Calculations on tetragonal HfPb₂Se₄ (space group I4/mmm) with revM11 yield a calculated energy gap of 5.17 eV.
With DFT (LDA), we obtain for rhombohedral BiCsTe₂ (space group R3̄m) a shear modulus (VRH average) of 16.22 GPa, an E_Hill of 41.63 GPa, an elastic constant C11 of 52.59 GPa, an elastic constant C12 of 15.28 GPa and an elastic constant C13 of 24.68 GPa.
With DFT-PBEsol, we obtain for monoclinic InZnF₅ (space group C2/c) an electron effective mass of 0.43 mₑ.
Calculations on tetragonal RuV₅Si₂ (space group P4̄m2) with PET-OMAD-S (machine-learned potential) yield a minimum optical phonon frequency ω_min at the Γ point (imaginary modes negative) of 180.2 cm⁻¹.
Calculations on TiMo3S6Te2 (space group P3m1) with DFT-PBEsol (remark: doubtful: it includes the strain energy of another functional's geometry) yield an enthalpy of formation of -0.80 eV atom⁻¹.
Calculations on trigonal V₂HfSrO₈ (space group P3̄m1) with r2SCAN+D3(BJ) yield an enthalpy of formation of -3.06 eV atom⁻¹.
With DFT (LDA), we obtain for rhombohedral GeSb₂Se₄ (space group R3̄m) (-2.25% uniaxial strain along [0001]) a minimum optical phonon frequency ω_min at the Γ point (imaginary modes negative) of 46.75 cm⁻¹.
Calculations on ZnCuSi (space group F-43m) with DFT-r2SCAN yield a DOS near EF (about ±0.2 eV) of 0.292 states/eV per atom, a mean Fermi velocity ⟨vF⟩ of 10.84 10⁵ m/s, a ħω_p (directional average) of 7.937 eV and a direction-averaged ρλ of 8.827 10⁻¹⁶ Ω m².
With PET-MAD-S 1.6 (machine-learned potential), we obtain for monoclinic HfSn₂GeN₄ (space group Cm) a minimum optical phonon frequency ω_min at the Γ point (imaginary modes negative) of 81.30 cm⁻¹.
With HISS, we obtain for monoclinic TiNbGeSi₃ (space group C2) (on the lattice of HfTiGeSi3) a calculated energy gap of 0.00 eV.
Calculations on Zn5S2Se3 (space group R-3m) with SevenNet-0 (machine-learned potential) yield a V/N of 18.3 A^3/atom.
Calculations on rhombohedral MoNbTa₂C₃ (space group R3m) with DFT-PBEsol yield a minimum optical phonon frequency ω_min at the Γ point (imaginary modes negative) of 73.34 cm⁻¹, a basal-plane ρe-ph at 300 K of 51.23 micro-ohm cm, a c-axis resistivity due to electron-phonon scattering at 300 K of 75.40 micro-ohm cm, an electron-phonon mass enhancement parameter λ of 0.556 and an electron MFP at 300 K of 2.982 nm.
Calculations on monoclinic CsHSe (space group Pm) with DFT-HSE06 yield a calculated energy gap of 3.44 eV.
Calculations on trigonal Pt₂Pd₃Mg (space group P3̄m1) (on the lattice of MgPd3Ag2) with DFT-HSE06 yield a calculated energy gap of 0.00 eV.
With TASK, we obtain for orthorhombic TaBa₂RbO₅ (space group Immm) (-1.6% biaxial strain in the (010) plane) a calculated energy gap of 4.60 eV.
Calculations on YScCu2 (space group Fm-3m) with SCAN yield a V/N of 18.8 A^3/atom.
With PET-MAD-S 1.6+D3(BJ) (machine-learned potential), we obtain for delafossite silver aluminium oxide (space group R3̄m) (-0.8% biaxial strain in the (0001) plane) a V/N of 10.7 A^3/atom. When unstrained AgAlO2 (P63/mmc) is measured, the volume is 11.09 Å³/atom (diffraction).
With DFT-PBEsol, we obtain for CdAl2Te4 (space group P4/nbm) a minimum optical phonon frequency ω_min at the Γ point (imaginary modes negative) of -54.34 cm⁻¹.
Calculations on Cd4SeSPo2 (space group I-4) with rSCAN yield a V/N of 32.3 A^3/atom.
Calculations on orthorhombic ordered In₀.₂Al₀.₈N (space group Imm2) with DFT-PBEsol (remark: doubtful) yield a reciprocal of the direction-averaged inverse hole effective mass of 1.084 mₑ.
Calculations on rhombohedral ordered Sn₀.₂₅Si₀.₇₅ (space group R3m) (-0.8% biaxial strain in the (0001) plane) with MN15-L yield a calculated minimum direct band gap of 1.188 eV.
With r2SCAN+SOC, we obtain for tetragonal AuRuOsSc₃ (space group I4/mmm) a V/N of 17.2 A^3/atom.
Calculations on tetragonal GaTi₂HfB (space group P4/mmm) with PET-OMat-S (machine-learned potential) yield an elastic constant C44 of 67.22 GPa, a polycrystalline Poisson's ratio ν (Hill average) of 0.224, a polycrystalline longitudinal sound velocity of 5.849 km/s, a polycrystalline shear wave velocity of 3.487 km/s and a θD from the mean sound velocity of 451.5 K.
Calculations on h-BN-type magnesium monoxide with r2SCAN0 yield a calculated energy gap of 6.19 eV. Measurements on MgO (Fm-3m) find a band gap of 7.8 eV.
With r2SCAN+rVV10, we obtain for KHI2 (space group C2/c) a V/N of 37.5 A^3/atom.
Calculations on orthorhombic AlTlNP (space group Pmc2₁) with DFT-PBEsol (remark: without LO-TO splitting) yield a highest optical phonon frequency at Γ of 741 cm⁻¹.
Calculations on hexagonal AuB₃ (space group P6̄m2) with r2SCAN+SOC yield a DOS near EF (about ±0.2 eV) of 0.046 states/eV per atom.
Calculations on SnHfO3 (space group P21/m) with DFT-r2SCAN (remark: without LO-TO splitting) yield a highest optical phonon frequency at Γ of 675 cm⁻¹.
With DFT-HSE06, we obtain for hexagonal AgHf₄N₂S (space group P6̄m2) a V/N of 15.2 A^3/atom.
With DFT-HSE06, we obtain for orthorhombic TaNa₃Se₂S₂ (space group Fmm2) a polycrystalline shear wave velocity of 1.376 km/s and a θD from the mean sound velocity of 148.0 K.
Calculations on orthorhombic PbIr (space group Cmcm) with DFT-PBEsol yield a DOS near EF (about ±0.4 eV) of 0.617 states/eV per atom and a maximum zone-centre vibrational frequency of the computational cell of 170.3 cm⁻¹.
With PET-MAD-S 1.6 (machine-learned potential), we obtain for hexagonal AgRbSe (space group P6₃/mmc) a bulk modulus B0 of 31 GPa.